Calculated properties

| Crystal | Space group | Case | Functional | Theoretical band gap [eV] | experiment |
|---|---|---|---|---|---|
| C15H7Cl2N4O2 | P2_1/c | at 2 GPa | OFR2 | 0.31 | - |
| In2AlGa2P4As | Cm | - | vdW-DF2 | 0.88 | - |
| Ba2Cu2AsSbF2 | P4mm | +2.4% biaxial strain in the (001) plane, other dimensions held | DFT (PBEsol) | 0.00 | - |
| In3PAs2 | Imm2 | -0.8% biaxial strain in the (001) plane | DFT (r2SCAN) | 0.38 | unstrained In3PAs2 (alloy, F-43m): band gap 0.7 eV (0 K, transmission edge and photoluminescence) |